First-principles data

Formula	Space group	System	Functional	Remark	Average volume per atom [Å³/atom]	measured
ordered Ge0.5Si0.5O2	C2, no. 5	under uniaxial strain of -0.75% in the [100] direction	GGA-PBE	-	15.9	-
Cd4Hg2SSe5	P3m1, no. 156	-	PBE+D3(BJ)	-	28.4	-
ordered Ba0.5Ca0.5Cu2O2	I-4m2, no. 119	-	GGA-PBEsol	-	14.8	-
cubic perovskite lead(II) titanate	-	under an applied pressure of 4 GPa	GGA-PBE	-	12.2	PbTiO3 (P4mm) at ambient pressure: volume 12.66 Å³/atom (90 K, diffraction)
In5P3As2	I-4m2	-0.5% uniaxial strain along [100]	GGA-PBE	-	27.6	-
CaF2-type nickel disilicide	-	under uniaxial strain of -1% in the [111] direction	GGA-PBE	-	13.4	unstrained NiSi2 (Fm-3m): volume 13.17 Å³/atom (diffraction)
GeSi2N4	R3m, no. 160	-	LDA	-	8.7	-
SiO2	Cmce	-	BKS (force field)	-	17.5	SiO2 (P3221): volume 12.56 Å³/atom (diffraction)
Fe4C	Pm-3m, no. 221	ferromagnetic	LDA	doubtful	9.9	-
magnesium telluride	F-43m, no. 216	-	LDA	-	32.3	MgTe (P63mc): volume 32.42 Å³/atom (diffraction)
NiCuAl	P3m1, no. 156	+1.2% (10-10) biaxial strain	EAM (force field)	-	13.3	-
MgCuZn2O4	Cm, no. 8	-	MACE-MPA-0 (machine-learned potential)	-	12.2	-
rock-salt scandium(III) nitride	-	-	PET-OMat-S (machine-learned potential)	-	11.5	volume 10.94 Å³/atom (diffraction)
TaNbP2	Imm2	-	PW91	-	16.0	-
MnCoNi6	P4/mmm, no. 123	-	GGA-PBEsol	-	10.6	-
ordered Hf0.2Zr0.6Ti0.2N	Cm, no. 8	-	r²SCAN	-	11.5	-